First-principles data

[r2SCAN] hexagonal K₂Mo₄O₁₃ [No. 168] (remark: without LO-TO splitting): highest zone-center phonon = 960 cm⁻¹
[r2SCAN] trigonal SmSiBO₅ [No. 144] (remark: without LO-TO splitting): highest zone-center phonon = 1161 cm⁻¹
[r2SCAN+rVV10] triclinic Hf₂Te₄O₁₁Cl₂ [No. 2] (remark: without LO-TO splitting): highest zone-center phonon = 939 cm⁻¹
[r2SCAN] rhombohedral Fr₂YAcS₄ [No. 166] (remark: without LO-TO splitting): highest zone-center phonon = 275 cm⁻¹
[HSE06] orthorhombic La₃SbO₆ [No. 36] (remark: without LO-TO splitting): highest zone-center phonon = 655 cm⁻¹
[r2SCAN+rVV10] TlTaOI4 [C2/m] (remark: without LO-TO splitting): highest zone-center phonon = 335 cm⁻¹
[r2SCAN] monoclinic BiTaO₄ [No. 13] (remark: without LO-TO splitting): highest zone-center phonon = 760 cm⁻¹
[r2SCAN] orthorhombic InTiNbN₄ [No. 46] (remark: without LO-TO splitting): highest zone-center phonon = 823 cm⁻¹
[r2SCAN] orthorhombic NaAlP₂S₆ [No. 43] (remark: without LO-TO splitting): highest zone-center phonon = 620 cm⁻¹
[r2SCAN+rVV10] tetragonal Be(N₃)₂ [No. 84] (remark: without LO-TO splitting): highest zone-center phonon = 2310 cm⁻¹
[HSE06] tetragonal LuNbO₄ [No. 141] (remark: without LO-TO splitting): highest zone-center phonon = 933 cm⁻¹
[r2SCAN+rVV10] orthorhombic In₃IBr₂ [No. 63] (remark: without LO-TO splitting): highest zone-center phonon = 121 cm⁻¹
[r2SCAN+rVV10] TlPbTeI [Cmc21] (remark: without LO-TO splitting): highest zone-center phonon = 109 cm⁻¹
[r2SCAN+rVV10] CsGaSe₂-mC16 (remark: without LO-TO splitting): highest zone-center phonon = 290 cm⁻¹
[r2SCAN] monoclinic Ba₃Ti₂GeO₉ [No. 8] (remark: without LO-TO splitting): highest zone-center phonon = 733 cm⁻¹
[r2SCAN] cubic Hg₃Se₂Cl₂ [No. 199] (remark: without LO-TO splitting): highest zone-center phonon = 220 cm⁻¹
[r2SCAN] tetragonal BaLa₂PdO₅ [No. 127] (remark: without LO-TO splitting): highest zone-center phonon = 662 cm⁻¹
[r2SCAN] rhombohedral LiF [No. 160] (remark: without LO-TO splitting): highest zone-center phonon = 660 cm⁻¹; vs experiment: LiF (Fm-3m): highest zone-centre phonon = 305.2 cm⁻¹
[r2SCAN] anhydrite (CaSO₄) [No. 63] (remark: without LO-TO splitting): highest zone-center phonon = 1152 cm⁻¹; vs experiment: highest zone-centre phonon = 1160 cm⁻¹ (Raman)
[r2SCAN] monoclinic Sc₂(CN₂)₃ [No. 12] (remark: without LO-TO splitting): highest zone-center phonon = 2085 cm⁻¹
[r2SCAN] double perovskite Ba₂CaMoO₆ (remark: without LO-TO splitting): highest zone-center phonon = 811 cm⁻¹; vs experiment: highest zone-centre phonon = 802 cm⁻¹ (powder, Raman)
[r2SCAN+rVV10] RbNaTiTe3 [Cmcm] (remark: without LO-TO splitting): highest zone-center phonon = 314 cm⁻¹
[r2SCAN] rhombohedral Sr₃Lu(PO₄)₃ [No. 161] (remark: without LO-TO splitting): highest zone-center phonon = 1123 cm⁻¹
[r2SCAN+rVV10] rhombohedral CsInO [No. 160] (remark: without LO-TO splitting): highest zone-center phonon = 339 cm⁻¹
[r2SCAN+rVV10] rhombohedral SnAs₂Se₄ [No. 166] (remark: without LO-TO splitting): highest zone-center phonon = 229 cm⁻¹
[r2SCAN] SrTiSiO5 [C2/c] (remark: without LO-TO splitting): highest zone-center phonon = 966 cm⁻¹
[r2SCAN+rVV10] monoclinic NbS₂Br₂ [No. 12] (remark: without LO-TO splitting): highest zone-center phonon = 595 cm⁻¹
[r2SCAN] monoclinic CH₂N₂ [No. 4] (remark: without LO-TO splitting): highest zone-center phonon = 3635 cm⁻¹
[r2SCAN+rVV10] rhombohedral BaSrNCl [No. 160] (remark: without LO-TO splitting): highest zone-center phonon = 389 cm⁻¹
[r2SCAN+rVV10] BiSbTeS2 [Pnma] (remark: without LO-TO splitting): highest zone-center phonon = 304 cm⁻¹
[HSE06] orthorhombic TaOF₃ [No. 63] (remark: without LO-TO splitting): highest zone-center phonon = 752 cm⁻¹
[r2SCAN+rVV10] rhombohedral Li₂Si₄O₉ [No. 146] (remark: without LO-TO splitting): highest zone-center phonon = 1181 cm⁻¹